Simulation summary

crystal & case & measured & theory & V/N [Å^3/atom] \\
\hline
zinc-blende cadmium monosulfide & 2 GPa & CdS (F-43m) at ambient pressure: volume = 24.81 Å³/atom (diffraction) & GGA-PBE & 25 \\